DFT results

Calculations on SbS2 [P21/c, #14] with r2SCAN+rVV10 (remark: without LO-TO splitting) yield a highest zone-center phonon of 453 cm⁻¹.

Calculations on NaAlTe2 [I4/mcm, #140] with r2SCAN+rVV10 (remark: without LO-TO splitting) yield a highest zone-center phonon of 346 cm⁻¹.

With r2SCANh, we obtain for Rb3NaLuTaO6 [C2] (remark: without LO-TO splitting) a highest zone-center phonon of 680 cm⁻¹.

Calculations on CoTiTa2O8 [C2/m, #12] with r2SCAN+U (remark: without LO-TO splitting) yield a highest zone-center phonon of 842 cm⁻¹.

Calculations on Hf2(CN2)F6 [P42/mcm, #132] with r2SCANh (remark: without LO-TO splitting) yield a highest zone-center phonon of 2358 cm⁻¹.

With DFT (r2SCAN), we obtain for Pb2Hf7O16 [R-3, #148] (remark: without LO-TO splitting) a highest zone-center phonon of 778 cm⁻¹.

Calculations on CaCo3Ti4O12 [Im-3, #204] with r2SCAN+U (remark: without LO-TO splitting) yield a highest zone-center phonon of 755 cm⁻¹.

Calculations on zinc-blende InP with HSE06+D3 (remark: without LO-TO splitting) yield a highest zone-center phonon of 315 cm⁻¹. As measured, it has a highest zone-centre phonon of 305 cm⁻¹ (zinc blende, single crystal, 300 K, Raman scattering).

Calculations on Ba10Mg2Al2OsTa2W3O30 [Immm, #71] with r2SCAN+U (remark: without LO-TO splitting) yield a highest zone-center phonon of 819 cm⁻¹.

With r2SCAN+rVV10, we obtain for CaCu2SnGeTe4 [R3m] (remark: without LO-TO splitting) a highest zone-center phonon of 207 cm⁻¹.

With r2SCANh, we obtain for Li2WO4 [C2, #5] (remark: without LO-TO splitting) a highest zone-center phonon of 869 cm⁻¹.

With DFT (r2SCAN), we obtain for CaMg5Ta2O2N6 [P4bm, #100] (remark: without LO-TO splitting) a highest zone-center phonon of 788 cm⁻¹.